At the SevenNet-l3i5 (machine-learned potential) level, the neutral point defect O_i in cubic Rh2Ca in Fd-3m, cubic (24-atom cell, Ca-rich) shows a defect formation enthalpy ΔHf of -0.48 eV.
At the DFT (PBEsol) level, SiC in P3m1 shows a volume per atom of 10.8 Å³ per atom. Experiment gives SiC (R3m) a volume of 10.33 Å³/atom (diffraction).
At the DFT (PBEsol) level, monoclinic Fe2TeSO8F2 in C2, monoclinic (remark: not the ground state) shows a volume per atom of 12.9 Å³ per atom.
At the PBEsol+D3 level, the (11-20) surface of CuPt-ordered InGaAs2 in R3m (10.6 Å film) shows a calculated minimum vertical band gap of 0.696 eV. When bulk Ga0.5In0.5As (alloy, F-43m) is measured, the band gap is 0.81 eV.
At the PBE0@PBE level, LuYO3 in P2/m shows a calculated energy band gap of 6.67 eV.
At the DFT (PBE) level, the neutral point defect v_Ba in cubic ordered BaZr0.5Ti0.5O3 in Fm-3m, cubic (30-atom cell, from the pure elements) shows a defect formation enthalpy ΔHf of 8.43 eV.
According to DFT (r2SCAN), the neutral point defect Te_In in rhombohedral silver indium telluride in R-3m, rhombohedral (28-atom cell) has a mean outward relaxation of the nearest neighbours around the defect of 0.043 Å and a maximum atomic displacement in the host lattice of 0.043 Å.
At the DFT (PBE) level, the cubic Ta4GaSe8(001) surface in F-43m, cubic (5.2 Å film) shows a work function φ of 4.66 eV.
At the DFT (r2SCAN) level, an atomically thin sheet of monoclinic ordered GaTe0.25Se0.75 in P2/m, monoclinic (1 layer) (remark: doubtful: it includes the strain energy of another functional's geometry) shows a ΔHf of -0.60 eV/atom.
According to PBE+D3(BJ), the neutral point defect v_La in rhombohedral LaCsS2 in R-3m, rhombohedral (under +2% of biaxial strain in the (0001) plane (on the ordered crystal's own axes), 28-atom cell) has a calculated largest Eg near the Fermi energy of 2.559 eV and a calculated highest occupied to lowest unoccupied eigenvalue gap of 0.000 eV.
According to DFT (PBEsol), the monoclinic ordered Ga0.75Al0.25P0.5As0.5(010) surface in Cm, monoclinic (3.9 Å film) has an electron affinity (EA) of 3.78 eV.
At the hybrid DFT (HSE06) level, rhombohedral SnCs4Te3S in R3m, rhombohedral shows a calculated energy band gap of 2.23 eV.